DFT results

InBPSb (space group R3m, #160), -1% axial strain in the [0001] direction
functional: r2SCAN meta-GGA
average lateral strain: 0.194 %

La4Zn4AsP3 (space group Imm2, #44)
functional: DFT-LDA
remark: doubtful: it includes the strain energy of another functional's geometry
alloy formation enthalpy from the P63/mmc parent compounds LaZnAs and LaZnP: 3.510 meV/atom

Pt3Cu2 (space group R-3m, #166), P = 12 GPa
functional: r2SCAN meta-GGA
atomic volume: 13.3 Å³/atom

Mg4RhNi (space group P4/mmm, #123)
functional: r2SCAN meta-GGA
atomic volume: 16.7 Å³/atom

ScTi2PdN (space group I4/mcm, #140)
functional: rev-vdW-DF2
DOS within ~0.2 eV of EF: 0.574 states/eV per atom

Mg2In3GaO8 (space group R-3m, #166)
functional: DFT (PBEsol)
atomic volume: 12.2 Å³/atom

BaSr2Zn3O6 (space group C2, #5)
functional: rigid-ion Morse (force field)
atomic volume: 15.9 Å³/atom

PdPtSb2 (space group P-3m1, #164)
functional: r2SCAN+SOC
remark: doubtful
avg. Fermi velocity vF: 7.099 10⁵ m/s

Hf4Al2CN (space group P-3m1, #164)
functional: HISS+SOC
computed E_gap: 0.00 eV

Mg5ZnO6 (space group P4/mmm, #123), P = 6 GPa
functional: MVS
computed smallest valence-to-conduction band gap at the same k-point: 5.192 eV

MgZn2O3 (space group I-4m2, #119), P = 4 GPa
functional: HSE06 hybrid DFT
computed E_gap: 3.12 eV
observed: MgZn2O3 (alloy, P63mc): band gap 3.99 eV (film, optical transmission)

Zr2Tl (space group I4/mmm, #139)
functional: DFT (PBEsol)
computed E_gap: 0.00 eV